First-principles data

According to GGA-PBEsol, a neutral Fe-on-Ni antisite (site 2 of 2) in hexagonal FeRhNi6 [P-6m2] (supercell of 24 atoms) has a mean density of states in a window of roughly ±0.4 eV centred on E_F of 1.162 states/eV per atom, a spin polarization near E_F of -47.98 %, a total spin magnetic moment of the cell of 24.48 μ_B and a maximum spin magnetic moment on a single atom of 2.931 μ_B.
At the HSE level, Ti replacing Y in tetragonal MgY2Sn9 [P4/mmm] (1 of 4 replaced) shows a mean density of states in a window of roughly ±0.4 eV centred on E_F of 0.432 states/eV per atom.
At the r2SCAN+D3(BJ) level, a neutral Ti-on-Zr antisite (site 3 of 4) in Zr5Ti3N4 [Pmm2] (36-atom cell) shows a mean density of states in a window of roughly ±0.4 eV centred on E_F of 0.498 states/eV per atom.
According to HSE, triclinic LaAg9Zn3 [P-1] has a mean density of states in a window of roughly ±0.4 eV centred on E_F of 0.340 states/eV per atom.
At the GGA-PBEsol level, Ni replacing Co in tetragonal Fe9Co2Pt [P4/mmm] (1 of 4 replaced) shows a mean density of states in a window of roughly ±0.4 eV centred on E_F of 0.834 states/eV per atom, a spin polarization near E_F of -26.31 %, a total spin magnetic moment of the cell of 53.37 μ_B and a maximum spin magnetic moment on a single atom of 2.732 μ_B.
According to r²SCAN, Ga substituting for Si in orthorhombic PtSi [Pnma] (12.5% Ga) has a mean density of states in a window of roughly ±0.4 eV centred on E_F of 0.209 states/eV per atom.
At the r²SCAN level, a neutral Au vacancy (10-fold site) in hexagonal Au4Ag7 [P-6m2] (supercell of 33 atoms) shows a mean density of states in a window of roughly ±0.4 eV centred on E_F of 0.266 states/eV per atom.
At the vdW-DF-cx level, a neutral Ir vacancy (site 2 of 3) in tetragonal Ca2Ir4ZnGa3 [P-4m2] (supercell of 40 atoms) shows a mean density of states in a window of roughly ±0.4 eV centred on E_F of 0.404 states/eV per atom.
According to r2SCAN+D3(BJ)-ATM, a neutral Zn vacancy in rhombohedral Ca2Rh3Zn [R-3m] (supercell of 24 atoms) has a mean density of states in a window of roughly ±0.4 eV centred on E_F of 0.886 states/eV per atom.
At the HSE level, V substituting for Nb in Nb2MoNi [P4/mmm] (1 in 16) shows a mean density of states in a window of roughly ±0.4 eV centred on E_F of 0.567 states/eV per atom.
According to MVS, L12 MnPd3 [Pm-3m] has a mean density of states in a window of roughly ±0.4 eV centred on E_F of 0.735 states/eV per atom, a spin polarization near E_F of -24.94 % and a maximum spin magnetic moment on a single atom of 4.168 μ_B. In the lab, MnPd3 (I4/mmm) shows an ordered moment of 4 μB (powder, for Mn, neutron diffraction).
According to r2SCAN-L, tetragonal Y2Zn4GaAl3 [P-4m2] has a mean density of states in a window of roughly ±0.4 eV centred on E_F of 0.246 states/eV per atom.
At the GAM level, Ti substituting for Pu in PuGa6 [P4/nbm] (1 in 4) (remark: not the ground state) shows a mean density of states in a window of roughly ±0.4 eV centred on E_F of 0.941 states/eV per atom, a spin polarization near E_F of 66.70 %, a total spin magnetic moment of the cell of 17.13 μ_B and a maximum spin magnetic moment on a single atom of 5.387 μ_B.
According to r2SCAN+rVV10, a neutral Al vacancy (next to 4 Al and 12 Mn) in trigonal HfMn8Al3 [P3m1] (supercell of 36 atoms) (remark: doubtful: the run may have ended in a false, metastable or unconverged electronic or spin state) has a mean density of states in a window of roughly ±0.4 eV centred on E_F of 0.927 states/eV per atom, a spin polarization near E_F of -7.63 %, a total spin magnetic moment of the cell of 46.81 μ_B and a maximum spin magnetic moment on a single atom of 2.816 μ_B.
According to r2SCAN+D3(BJ)-ATM, rhombohedral Sc6BiO12 [R-3] has a mean density of states in a window of roughly ±0.4 eV centred on E_F of 0.572 states/eV per atom.
At the GGA-PBEsol level, a neutral Ni-on-Si antisite in Y2NiAl4Si2 [I4/mmm] (36-atom cell) (remark: doubtful: it relaxed to a cell whose proportions differ from the given one's by over 8%) shows a mean density of states in a window of roughly ±0.4 eV centred on E_F of 0.358 states/eV per atom.
According to DFT-LDA, Mg replacing Na (site 1 of 2) in rhombohedral Na2AgPbCl6 [R3] (1 of 8 replaced) has a mean density of states in a window of roughly ±0.4 eV centred on E_F of 0.335 states/eV per atom.
According to r²SCAN, Rh substituting for In in PdIn [Pm-3m] (12.5% Rh) has a mean density of states in a window of roughly ±0.4 eV centred on E_F of 0.380 states/eV per atom.
At the r2SCAN+SOC level, Mo replacing Pd in Cu3Au-type PdCu3 (25% Mo doping) shows a mean density of states in a window of roughly ±0.4 eV centred on E_F of 0.596 states/eV per atom.
At the DFT-LDA level, tetragonal HfFe2Al [P4/mmm] shows a mean density of states in a window of roughly ±0.4 eV centred on E_F of 1.156 states/eV per atom, a spin polarization near E_F of -24.03 % and a maximum spin magnetic moment on a single atom of 0.282 μ_B.
According to r²SCAN, N substituting for C (site 2 of 6) in Ti2Ta2AlC3 [P3m1] (4.17% N) has a mean density of states in a window of roughly ±0.4 eV centred on E_F of 0.270 states/eV per atom.
At the HSE level, a neutral Sn vacancy (site 6 of 6) in monoclinic Sn6Ge9Si [Cm] (supercell of 32 atoms) (remark: doubtful: a label or description may not fit the structure that was computed) shows a mean density of states in a window of roughly ±0.4 eV centred on E_F of 0.174 states/eV per atom.
At the r²SCAN level, tetragonal MgYSn2 [I-42m] shows a mean density of states in a window of roughly ±0.4 eV centred on E_F of 0.247 states/eV per atom.
According to GGA-PBEsol, a neutral H interstitial in SrFeCr2O8 [P-3m1] (36-atom cell) (remark: doubtful) has a mean density of states in a window of roughly ±0.4 eV centred on E_F of 0.259 states/eV per atom, a spin polarization near E_F of -95.85 %, a total spin magnetic moment of the cell of 11 μ_B and a maximum spin magnetic moment on a single atom of 3.353 μ_B.
According to r²SCAN, Ag replacing Ir in tetragonal Fe2Ir4GaAl [P4/mmm] (1 of 16 replaced) has a mean density of states in a window of roughly ±0.4 eV centred on E_F of 0.565 states/eV per atom, a spin polarization near E_F of -49.90 %, a total spin magnetic moment of the cell of 35.17 μ_B and a maximum spin magnetic moment on a single atom of 3.431 μ_B.
According to HSE, orthorhombic Au4MgIn7 [Immm] (short dopant–dopant distance) has a mean density of states in a window of roughly ±0.4 eV centred on E_F of 0.284 states/eV per atom.
According to GGA-PBEsol, Ge substituting for Ti in HfZrTi2N4 [P4/mmm] (1 in 8) has a mean density of states in a window of roughly ±0.4 eV centred on E_F of 0.391 states/eV per atom.
According to GGA-PBEsol, Ba2SnGe [P21/m] has a mean density of states in a window of roughly ±0.4 eV centred on E_F of 0.508 states/eV per atom.
According to r²SCAN, a neutral Si vacancy (site 2 of 6) in Sn2Si3 [Cm] (30-atom cell) (remark: doubtful: a label or description may not fit the structure that was computed) has a mean density of states in a window of roughly ±0.4 eV centred on E_F of 0.160 states/eV per atom.
At the r2SCAN+SOC level, monoclinic Y2CuSe [P2_1/m] shows a mean density of states in a window of roughly ±0.4 eV centred on E_F of 0.606 states/eV per atom.
According to r2SCAN+D3(BJ), P replacing Se (site 1 of 4) in 4H(a)-TaSe2 (1 of 24 replaced) has a mean density of states in a window of roughly ±0.4 eV centred on E_F of 0.634 states/eV per atom.
At the BEEF-vdW level, rhombohedral Pt4Au4MgAg7 [R3m] (remark: doubtful) shows a mean density of states in a window of roughly ±0.4 eV centred on E_F of 0.398 states/eV per atom.